Calculated properties

1. ordered Hf0.5Ti0.5O2 (#119), (001)-plane biaxial strain: -1%: HSE06 theoretical lowest direct bandgap 4.150 eV
2. ordered W0.75Mo0.25O3 (#107), at p = 12 GPa: RPBE cell volume per atom 14 Å³ per atom
3. potassium hexachlorostannate (#225), uniaxially strained by +2.4% along [110], zero transverse strain: r2SCAN electron effective mass m* 0.42 m_e
4. GeZrO3 (Pm-3m), at 6 GPa: PBEsol a 4.047 angstrom, volumetric mass density 5.309 g/cm3, average nearest-neighbor distance ⟨dNN⟩ 2.191 angstrom, average Ge-site bond length (12 nearest neighbors) 2.861 angstrom
5. ordered AlP0.75Sb0.25 (#8): PET-OMat-S (machine-learned potential) cell volume per atom 23 Å³ per atom
6. InH3O3 (#176): PBEsol cell volume per atom 9 Å³ per atom
7. Fe3Co2Ni7 (Pmmm), -1% biaxial strain in the (001) plane: PBE maximum first-shell bond length around iron 2.528 angstrom, out-of-plane strain normal to (001) 1.184 %
8. RuCoNiAl6 (P3m1): PBE heat of formation -0.4 eV/atom
9. Nb5HfCN5 (#156), at p = 4 GPa: PBEsol cell volume per atom 11 Å³ per atom
10. SnTi2Pb3O9 (#99): rSCAN (remark: doubtful: it includes the strain energy of another functional's geometry) heat of formation -2.3 eV/atom
11. HfZrO4 (Pc), at 16 GPa: PBEsol cell volume per atom 10 Å³ per atom
12. FeS (P63/mmc): PBEsol density of states N(E) averaged over approximately EF ± 0.2 eV 0.988 states/eV per atom, DOS spin polarization near EF -11.60 %, maximum site-projected spin moment 0.156 Bohr magnetons; vs experiment: FeS (P-62c): ordered moment 3.21 μB (for Fe)
13. ScBiO2Se (I4mm): PBE (remark: without LO-TO splitting) highest-frequency Γ mode without LO–TO splitting 494 cm⁻¹
14. ordered AlP0.5As0.5 (#156): GW (G₀W₀@PBE) theoretical lowest direct bandgap 2.888 eV
15. Cd3Cu2P10 (#160), +1% uniaxial deformation along [1-100]: PBEsol theoretical electronic band gap 0.8 eV
16. ordered Zr0.5Ti0.5O2 (#4): r2SCAN cell volume per atom 11 Å³ per atom
17. AgNaO (#139), I4/mmm symmetry prior to optimization: LDA cell volume per atom 16 Å³ per atom; vs experiment: volume 17.43 Å³/atom (diffraction)
18. hafnium silicate (#109): PBE cell volume per atom 10 Å³ per atom; vs experiment: HfSiO4 (I41/amd): volume 10.73 Å³/atom (diffraction)
19. AgCu2Ni (#123), fixed NiCu2Zn cell: PBE average nearest-neighbor distance ⟨dNN⟩ 2.549 angstrom, average Ag-site bond length (12 nearest neighbors) 2.574 angstrom
20. vanadium pentoxide, 2D sheet, biaxial strain ε∥ = +0.75%: PBEsol+U theoretical electronic band gap 2.0 eV
21. PbSn4Te5 (I4/mmm), +1% biaxial strain in the (100) plane: PBEsol cell volume per atom 32 Å³ per atom
22. ordered Sn0.5Si0.5O2 (#113), +1.5% equibiaxial strain in (001), other strain components zero: PBE theoretical lowest direct bandgap 1.510 eV
23. Ni3MgO4 (#166), (11-20)-plane biaxial strain: +2.4%: WC net spin moment 0.0 Bohr magnetons per atom
24. NbOS (#65): AM05 density of states N(E) averaged over approximately EF ± 0.2 eV 0.528 states/eV per atom
25. MnHf2Ag2F14 (#12): r2SCAN net spin moment 0.2 Bohr magnetons per atom
26. Ba2SI2 (#72), -1.5% uniaxial deformation along [010]: PET-MAD-S 1.6 (machine-learned potential) cell volume per atom 44 Å³ per atom
27. NbIr2RuO8 (#35), +1.6% uniaxial deformation along [001]: vdW-DF-cx net spin moment 0.0 Bohr magnetons per atom
28. Sn3PbO4, sheet, -0.8% uniaxial strain in its plane, at right angles to a shortest lattice vector: optB86b-vdW (remark: doubtful) electron affinity χ 2.9 eV
29. Sc2InN3 (C2/m), C2/m order with 39% unlike pairs: PBE theoretical electronic band gap 0.9 eV
30. breithauptite (nickel antimonide) (#194): rSCAN density of states N(E) averaged over approximately EF ± 0.2 eV 0.448 states/eV per atom, average vF 6.725 10⁵ m/s
31. ZrSn2PtSe8 (C2/m): PET-OMAD-S (machine-learned potential) B0 30 GPa
32. GaNbS4 (P2/m): PBE+D3(BJ) minimum first-shell coordination distance d_min of Ga 2.387 angstrom, maximum first-shell bond length around gallium 2.648 angstrom